Calculated properties

Formula, Space group, System, Method, Remark, Result, measured
Zn2Al, Cmmm, -, HISS, -, calculated energy gap 0.00 eV, -
ZrCuAl2, P4/mmm, -, LDA+SOC, -, calculated energy gap 0.00 eV, -
Ir2B3, P6_3/mmc, -, SCAN+rVV10, -, E_f -0.14 eV/atom, -
Ag4Cu2Ga, I4/mmm, -, r2SCAN-L, doubtful: it includes the strain energy of another functional's geometry, E_f 0.13 eV/atom, -
Ga4AlP3As2, R3m, "+3% equibiaxial strain in (10-10), other strain components zero", PBEsol, -, energy relative to the unstrained structure 21.40 meV/atom; avg. in-plane stress (+ = tension) 5.050 GPa, -
Ge4C, R3m, +2% (0001) biaxial strain, r2SCAN, -, electronic DOS in a window of about ±0.2 eV centered on the Fermi energy 0.091 states/eV per atom; energy relative to the unstrained structure 8.857 meV/atom; avg. in-plane stress (+ = tension) 3.719 GPa, -
LuZr4, I4/m, -, PBEsol, -, volume 23.0 Å³/atom, -
ZrPd2Zn3, P4mm, on the lattice of TiPd2Zn3, PBEsol, without LO-TO splitting, highest-frequency Γ mode without LO–TO splitting 236 1/cm, -
BaMg2As2O8, R-3, -, PBEsol, -, ε_s 11.9, -
InPdCu2Sn8, I4/mmm, -, optB86b-vdW, doubtful: it includes the strain energy of another functional's geometry, E_f -0.05 eV/atom, -
Mg2CuSi2, P4/mbm, -, PET-OMAD-S (machine-learned potential), without LO-TO splitting, highest-frequency Γ mode without LO–TO splitting 385 1/cm, -
BeZnHgTe3, Cc, -, r2SCAN, -, average electron effective mass 0.12 m0, -
Ga3AlN2As2, Cm, -, PBEsol, without LO-TO splitting, highest-frequency Γ mode without LO–TO splitting 549 1/cm, -
Zn2CdO3, Cmc2_1, -, r2SCAN, -, volume 13.1 Å³/atom, -
Ta2CuRuNi2Ga2, C222, -, HSE06, -, volume 13.7 Å³/atom, -
Ag3Al, R-3m, -, HSE06, -, volume 17.2 Å³/atom, -
NaAgN2O6, R-3, -, MACE-MPA-0 (machine-learned potential), -, E_f -0.79 eV/atom, -
Sn4AsSbBr2, P2/m, -, r2SCAN+rVV10+SOC, -, volume 29.7 Å³/atom, -
chalcopyrite MgSiAs2, -, -, HSE06, -, calculated energy gap 1.84 eV, band gap = 1.83 eV
Sr2AgZn, Amm2, -, BEEF-vdW, -, E_f -0.29 eV/atom, -
Hf2RuAu, Fm-3m, -, optB88-vdW, -, volume 18.4 Å³/atom, -
zinc-blende BP, F-43m, -2% (110) biaxial strain, r2SCAN, -, calculated energy gap 1.11 eV, unstrained BP (F-43m): band gap = 2.0 eV (300 K)
SrNi2Si, R-3m, -, PBEsol, -, electronic DOS in a window of about ±0.2 eV centered on the Fermi energy 0.616 states/eV per atom; average electron speed at the Fermi level 4.826 10⁵ m/s; shear modulus (VRH average) 37.78 GPa; E_VRH 98.70 GPa; elastic constant C11 194.8 GPa; elastic constant C12 75.13 GPa, -
LiZnPO4, I-4, -, PBEsol, -, orientationally averaged refractive index in the long-wavelength limit 1.654; birefringence (n_e − n_o) 0.021, -
Hf4NbMoC6, C2/m, -, HSE06, -, E_f -0.82 eV/atom, -
β-Ti3Au, Pm-3n, -, MS-PBEl, -, E_f -0.46 eV/atom, -
Cd2Zn3Se2Te3, R3m, -, PET-MAD-S 1.6 (machine-learned potential), -, E_f -0.65 eV/atom, -
BeZn4S5, I-4m2, +2.4% (001) biaxial strain, HISS, -, calculated energy gap 4.26 eV, -
MgMoNi2C, P4/mmm, keeping the MgFeNi2C lattice, LDA, -, electronic DOS in a window of about ±0.2 eV centered on the Fermi energy 1.067 states/eV per atom; spin polarization near the Fermi level 2.96 %; largest local magnetic moment (spin contribution) 0.255 μB, -
Gd3RbTl2S6, C2/m, -, r2SCAN, -, largest local magnetic moment (spin contribution) 7.000 μB, -
K2CaCl4, C2/m, "+2% equibiaxial strain in (010), other strain components zero", PBEsol, -, lowest optical-branch frequency at the BZ center (negative for an imaginary mode) 69.44 1/cm; mean high-frequency relative permittivity 2.574; orientationally averaged refractive index in the long-wavelength limit 1.605, -
Hg2Cu3S3Te2, R3m, -, vdW-DF3-opt1, -, electronic DOS in a window of about ±0.2 eV centered on the Fermi energy 0.585 states/eV per atom, -